r2SCAN gives Al4Pt (No. 12) a V/N of 17 Å3/atom.
optB86b-vdW gives 2H-MoSe2 (P63/mmc) a V/N of 21 Å3/atom.
r2SCAN predicts that Li6BeO4 (P42/nmc) has a V/N of 8 Å3/atom.
r2SCAN gives Ni7Fe3Gd2 (No. 12) a V/N of 14 Å3/atom.
optB86b-vdW gives 1T-rhodium ditelluride a V/N of 24 Å3/atom. As measured, RhTe2 (Pa-3) has a volume of 22.27 Å³/atom (diffraction).
r2SCAN predicts that YScTi (P63/mmc) has a V/N of 25 Å3/atom.
PBEsol gives Ga6Rh (No. 68) a V/N of 17 Å3/atom.
r2SCAN+rVV10 predicts that Cd2YNaTe2Se2 (No. 164) has a V/N of 30 Å3/atom.